First-principles data

Compound & Space group & Case & Method & Remark & Cell volume per atom [Å^3/atom] & experimental value \\
\hline
ZrO2 & Pbcn & - & r²SCAN & - & 12.5 & ZrO2 (P21/c): volume 11.70 Å³/atom (diffraction) \\
rhombohedral LuBiC₃N₆ & R3 & ε_biax = -1% in the (0001) plane & HSE06 & - & 16.2 & - \\
NbCu2 & I4/mmm & - & MACE-MPA-0 (machine-learned potential) & - & 14.1 & - \\
orthorhombic Ta₃W intermetallic & Immm & - & EAM (force field) & - & 17.4 & - \\
tetragonal Mo₈Ni intermetallic & I4/mmm & - & r2SCAN+rVV10 & - & 15.1 & - \\
cubic YFe₂ intermetallic & Fd3̄m & - & PET-OMat-S (machine-learned potential) & - & 15.8 & - \\
tetragonal B₅PBi₂Sb₂ & I4̄m2 & - & r²SCAN & - & 17.6 & - \\
monoclinic GdCoPbSi₂ (gadolinium cobalt lead silicide) & C2 & - & PBEsol & - & 18.6 & - \\
USb & Fm-3m & - & PET-OMat-S (machine-learned potential) & - & 30.1 & volume 29.85 Å³/atom (diffraction) \\
tetragonal Cs₂Sr₂PAs & P4mm & ε_biax = -0.75% in the (001) plane & rMS-RPBEl & - & 42.3 & - \\
orthorhombic Ca₃SiO & Pnma & ε_biax = +0.5% in the (010) plane & PBEsol & - & 20.5 & unstrained Ca3SiO (Pnma): volume 20.98 Å³/atom (diffraction) \\
tetragonal CrZn₃ intermetallic & I4/mmm & - & PBEsol & - & 13.4 & - \\
ZrMoSi2C4 & P3m1 & - & mBEEF & - & 12.4 & - \\
MgCu2SiSe4 & Pmn21 & +1% uniaxial strain along [010] & r²SCAN & - & 22.0 & unstrained MgCu2SiSe4 (Pmn21): volume 21.98 Å³/atom (293 K, diffraction) \\
ScTiRu & P-62m & - & PBEsol & - & 17.3 & - \\
monoclinic Ba₂YInAg₂S₂Se₄ & C2/m & - & HSE06 & - & 25.7 & - \\
tetragonal In₉GaPb₂ intermetallic & P4/mmm & ε_biax = +1% in the (010) plane & r²SCAN & - & 27.0 & - \\
tetragonal SnHgSe₂ (tin mercury selenide) & I4̄2d & - & vdW-DF3-opt2 & - & 33.8 & - \\
TaCoSi & P4/nmm & - & r²SCAN & - & 15.3 & - \\
trigonal Zn₂Al₃ intermetallic & P3̄m1 & - & rMS-RPBEl & - & 17.6 & - \\
cubic CuZn₇ intermetallic & Fm3̄m & - & SevenNet-0 (machine-learned potential) & - & 14.3 & - \\
Sb3S3O2 & I4/mmm & - & r2SCAN+D3(BJ) & - & 18.7 & - \\
hexagonal MnZn₂Al₆ intermetallic & P6̄2c & - & SevenNet-l3i5 (machine-learned potential) & - & 15.1 & - \\
LuNbO4 & P2/c & - & r²SCAN & - & 11.8 & - \\
monoclinic Ga₄NAs₃ & Cm & - & PBEsol & - & 19.4 & - \\
orthorhombic PtPd₂Al intermetallic & Fmmm & - & EAM (force field) & doubtful & 14.9 & - \\
RuNb3CrN5 & Imm2 & - & SevenNet-l3i5 (machine-learned potential) & - & 10.8 & - \\
FeCoPtAu5 & Pmm2 & - & PET-OMat-S (machine-learned potential) & - & 16.2 & - \\
cubic MgLa₃Fe intermetallic & Pm3̄m & - & rSCAN & - & 30.4 & - \\
TaNbRu2Cu4 & Pmm2 & +1% uniaxial strain along [001] & r²SCAN & - & 13.7 & - \\
tetragonal In₂GaPBi₂ & I4̄m2 & - & MACE-MPA-0 (machine-learned potential) & - & 32.7 & - \\
trigonal Ga₃PAsSb & P3m1 & P3m1 ordering, 33% unlike pairs & PET-MAD-S 1.6 (machine-learned potential) & - & 23.9 & - \\